Q: What does PBEsol give for Ba3Th3MoSb2 [P-62m, No. 189]?
A: The net magnetic moment μ is 0.0 Bohr magnetons per atom.

Q: What does r²SCAN+U+V give for K3VSe4 [Pnma, No. 62] (element: V)?
A: The mean U_LR (r2SCAN) is 5.17 eV and the average metal–ligand intersite Hubbard V from linear response (r2SCAN) is 0.32 eV.

Q: What does r²SCAN give for Li6Zr2O7 [C2/c]?
A: The atomic volume is 10 Å^3/atom.
When it is measured, the volume is 10.46 Å³/atom (diffraction).

Task: estimate the r²SCAN result for strontium tetraborate [P21212, No. 18].
Answer: formation energy per atom -2.8 eV per atom
In experiments on SrB4O7 (orthorhombic, Pmn21), the formation enthalpy is -3332.6 kJ/mol, or -2.8783 eV/atom (298 K).

Task: estimate the HSE06 result for ordered Zn2Ge0.75Si0.25O4 [P2, No. 3].
Answer: calculated minimum direct band gap 3.84 eV

Task: estimate the r²SCAN result for the tetragonal yttrium oxyfluoride (201) surface.
Answer: surface energy per unit area 1.0 J m-2

Q: What does r²SCAN give for Hf3Zr2Pb2B8 [P-6m2, No. 187]?
A: The atomic volume is 13 Å^3/atom.

Q: What does HSE06 give for Cu3TaSe2S2 [Cmm2, No. 35]?
A: The net magnetic moment μ is 0.0 Bohr magnetons per atom.